{"formula": "PbSrTi2O6", "sg": "Amm2", "xc": "PBE", "remark": "doubtful", "hole effective mass mh* harmonically averaged over directions [m_e]": 1.425}
{"formula": "Mg2WB6", "sg": "P6/mmm", "xc": "PBE", "density of states N(E) averaged over approximately EF ± 0.2 eV [states/eV per atom]": 0.247}
{"formula": "Au4InSb", "sg": "R3", "xc": "PET-OMAD-S (machine-learned potential)", "E_form [eV per atom]": 0.0}
{"formula": "SiH", "sg": "P-3m1", "case": "(0001) in-plane biaxial strain of -1%", "xc": "HSE06@PBE", "computed Eg (direct) [eV]": 2.949}
{"formula": "α-silicon nitride", "xc": "PBEsol", "me* [m_e]": 0.69, "lab value": "Si3N4 (amorphous): electron mass 0.5 m_e (film, approximate value)"}
{"formula": "LuGa2AlO6", "sg": "R3", "xc": "WC", "computed Eg (direct) [eV]": 3.430}
{"formula": "SnSi4CGe4", "sg": "Cm", "xc": "r2SCAN", "density of states N(E) averaged over approximately EF ± 0.2 eV [states/eV per atom]": 0.071}
{"formula": "YGa3Te4", "sg": "I422", "xc": "r2SCAN", "mean atomic volume [Å^3/atom]": 27}
{"formula": "rhombohedral antimony", "sg": "R-3m", "case": "(0001) in-plane biaxial strain of -1%", "xc": "PBEsol", "wavenumber of the lowest-lying optical phonon at the Brillouin zone centre (negative if imaginary) [cm-1]": 95.69}
{"formula": "Co4Hf4Si7", "sg": "I4/mmm", "case": "+1% uniaxial strain along [001]", "xc": "LAK", "density of states N(E) averaged over approximately EF ± 0.4 eV [states/eV per atom]": 0.388}
{"formula": "MnGeO4", "sg": "Cmmm", "xc": "PET-OMat-S (machine-learned potential)", "remark": "not the ground state", "mean atomic volume [Å^3/atom]": 10}
{"formula": "Co3Ni2Si10", "sg": "C2/m", "xc": "PBE", "unit-cell parameter a [Å]": 12.61, "lattice parameter b [Å]": 3.799, "unit cell dimension c [Å]": 9.321, "crystal density [g/cm^3]": 4.918, "avg. NN distance rNN [Å]": 2.312, "interaxial angle β in the conventional cell [deg]": 119.6}
{"formula": "Mo2SSe3", "sg": "P3m1", "case": "under uniaxial strain of +2.4% in the [0001] direction", "xc": "r2SCAN", "me* [m_e]": 0.67}
{"formula": "NaSb", "sg": "P21/c", "case": "(100) in-plane biaxial strain of -2.4%", "xc": "r2SCAN", "mean atomic volume [Å^3/atom]": 29, "lab value": "unstrained NaSb (P21/c): volume 29.80 Å³/atom (diffraction)"}
{"formula": "Si3Ge5", "sg": "Pmm2", "case": "(100) in-plane biaxial strain of -1.5%", "xc": "r2SCAN", "ΔE vs. the undeformed cell [meV/atom]": 6.299, "half-trace of the in-plane stress tensor (compression negative) [GPa]": -3.001}
{"formula": "HfTiTe4", "sg": "P-4m2", "xc": "PBEsol", "E_form [eV per atom]": -0.4}
{"formula": "InAl3P2As2", "sg": "Pmm2", "case": "under uniaxial strain of -1.6% in the [100] direction", "xc": "GFN1-xTB (tight binding)", "ΔE vs. the undeformed cell [meV/atom]": 1.327, "stress along the uniaxial loading direction (positive for tension) [GPa]": -1.211}
{"formula": "CoOCl", "case": "sheet", "xc": "rSCAN", "computed Eg (direct) [eV]": 0.800}
{"formula": "TaNbTiN3", "sg": "Amm2", "xc": "r2SCAN", "density of states N(E) averaged over approximately EF ± 0.2 eV [states/eV per atom]": 0.485}
{"formula": "WMoN2", "sg": "P-3m1", "xc": "PBE", "wavenumber of the lowest-lying optical phonon at the Brillouin zone centre (negative if imaginary) [cm-1]": 80.40}
{"formula": "TaTiW2", "sg": "F-43m", "xc": "SevenNet-0 (machine-learned potential)", "isotropic shear modulus μ (Hill approximation) [GPa]": 30.64, "polycrystalline Young's modulus (Hill) [GPa]": 88.09, "elastic stiffness c11 [GPa]": 275.7, "elastic stiffness c12 [GPa]": 213.5, "elastic stiffness c44 [GPa]": 30.32, "Poisson's ratio from the Hill-averaged bulk and shear moduli": 0.437}
{"formula": "PbCaZr2O6", "sg": "P4/mmm", "xc": "WC", "remark": "doubtful", "hole effective mass mh* harmonically averaged over directions [m_e]": 1.602}
{"formula": "Mn6GaBi", "sg": "P-6m2", "xc": "PBE", "E_form [eV per atom]": 0.2}
{"formula": "hexagonal yttrium orthoaluminate", "sg": "P63/mmc", "xc": "mBJ", "computed Eg (direct) [eV]": 6.036}
{"formula": "CaRuO3", "sg": "Pm-3m", "case": "on the lattice of SrRuO3", "xc": "r2SCAN", "Fermi-level density of states [states/eV per atom]": 0.228, "spin polarization near the Fermi level [%]": -65.85, "maximum atom-resolved spin moment [μB]": 1.186}
{"formula": "rock-salt ScN", "sg": "Fm-3m", "xc": "r2SCAN", "incompressibility [GPa]": 214, "lab value": "bulk modulus 221 GPa (powder, synchrotron XRD in a diamond anvil cell to 53.9 GPa)"}
{"formula": "Hf5Zr5Pt6", "sg": "Amm2", "case": "(001) in-plane biaxial strain of +1%", "xc": "r2SCAN", "mean atomic volume [Å^3/atom]": 20}
{"formula": "TiSiO4 (titanium orthosilicate)", "sg": "F-43m", "xc": "HSE06+D3(BJ)", "computed band gap [eV]": 5.7}
{"formula": "cubic perovskite calcium zirconate", "case": "P = 2.5 GPa", "xc": "PBEsol", "unit-cell parameter a [Å]": 4.081, "avg. NN distance rNN [Å]": 2.209, "average distance from the Zr site to its 6 nearest neighbors [Å]": 2.040, "lab value": "CaZrO3 (Pm-3m) at ambient pressure: a = 4.02 Å (diffraction)"}
{"formula": "MnPO4", "sg": "Cmcm", "case": "-2% biaxial strain in the (001) plane", "xc": "PBE", "computed band gap [eV]": 0.0}
{"formula": "W4Mo", "sg": "R-3m", "case": "+2% biaxial strain in the (0001) plane", "xc": "PET-OMAD-S (machine-learned potential)", "wavenumber of the lowest-lying optical phonon at the Brillouin zone centre (negative if imaginary) [cm-1]": 150.5}
{"formula": "HfWO5", "sg": "I4mm", "xc": "PBEsol", "computed band gap [eV]": 1.5}